At the PET-OMat-S (machine-learned potential) level, Ge5S3Se3 in Cm shows a volume of 22.6 Å³ per atom.
According to DFT (PBEsol), AuI2Rb3 in I4/mmm has a volume of 46.2 Å³ per atom.
At the DFT (PBEsol) level, Cu2GaIn3Te8 in F222 shows a volume of 30.8 Å³ per atom.
Experimentally, InRh (Pm-3m) has a volume of 16.32 Å³/atom (diffraction). According to SevenNet-l3i5 (machine-learned potential), CsCl-type InRh has a volume of 17.1 Å³ per atom.
According to DFT (PBEsol), O6SnTiZn2 in R3 has a volume of 10.7 Å³ per atom.
As measured, NdRbS2 (R-3m) has a volume of 29.06 Å³/atom (293 K, diffraction). According to DFT (PBEsol), NdRbS2 in R-3m has a volume of 28.0 Å³ per atom.
According to SevenNet-0 (machine-learned potential), GaAlBSb3 in Cm has a volume of 25.2 Å³ per atom.
According to HSE06 hybrid DFT, MgIn2Se4 in I-42m has a volume of 28.9 Å³ per atom.
According to PET-MAD-S 1.6 (machine-learned potential), Cd2Hg8SSe3Te6 in Pm has a volume of 32.7 Å³ per atom.
At the DFT (PBEsol) level, AuNiTaTi in P4mm shows a volume of 15.1 Å³ per atom.
According to r²SCAN+rVV10, CrMo2W in P4mm has a volume of 14.6 Å³ per atom.
At the DFT (PBEsol) level, Cd3Se4Zn in I-42m shows a volume of 26.5 Å³ per atom.
At the BEEF-vdW level, Ag2Pd3Sr in P6/mmm shows a volume of 20.9 Å³ per atom.
According to MACE-MPA-0 (machine-learned potential), C2Ge2Si3Sn in Cm (remark: doubtful: it relaxed to a cell whose proportions differ from the given one's by over 8%) has a volume of 16.9 Å³ per atom.
According to DFT (PBEsol), GaGeMn in I4/mmm has a volume of 14.4 Å³ per atom.
According to r2SCAN meta-GGA, Au5Pd4Sc in P-1 has a volume of 16.5 Å³ per atom.
According to vdW-DF, O3Sn2 in R-3 has a volume of 18.3 Å³ per atom.
According to HISS+SOC, GeHfPd in Pnma has a volume of 16.6 Å³ per atom.
Experimentally, Ga2O4Sr (P21/c) has a volume of 14.42 Å³/atom (diffraction). At the DFT (PBEsol) level, Ga2O4Sr in Fd-3m shows a volume of 12.6 Å³ per atom.
At the r2SCAN meta-GGA level, Co3Nb5Ni3Ti in Imm2 shows a volume of 13.9 Å³ per atom.
At the SCAN0 level, AsLi2SSe3Tl in Cm shows a volume of 24.6 Å³ per atom.
At the DFT (PBEsol) level, La2ZnCdSi2 in C2 shows a volume of 23.0 Å³ per atom.
At the r2SCAN meta-GGA level, Ir6LaSi6Sr2 in Fmmm shows a volume of 17.7 Å³ per atom.
According to HSE06+D3(BJ), MoReS2Te2 in Cm has a volume of 19.8 Å³ per atom.
At the r²SCAN+SOC level, ZrHf2Se in Cmcm shows a volume of 20.2 Å³ per atom.
At the SevenNet-l3i5 (machine-learned potential) level, PdV in Pnma shows a volume of 14.4 Å³ per atom.
At the SevenNet-0 (machine-learned potential) level, CaMg4NbO6 in C2/m shows a volume of 10.9 Å³ per atom.
At the BEEF-vdW level, NaCuAgPS4 in I-4 shows a volume of 21.4 Å³ per atom.
In the lab, AgGaO2 (Pna21) shows a volume of 13.59 Å³/atom (293 K, diffraction). At the r2SCAN meta-GGA level, AgGaO2 in I-42d shows a volume of 13.6 Å³ per atom.
According to r2SCAN meta-GGA, Al3Y2 in Cmcm has a volume of 22.4 Å³ per atom.
At the MACE-MPA-0 (machine-learned potential) level, BaCu2InSSe3 in Cm shows a volume of 25.6 Å³ per atom.
According to DFT (PBEsol), Al8Ir5Pt2Rh in Fmmm has a volume of 13.6 Å³ per atom.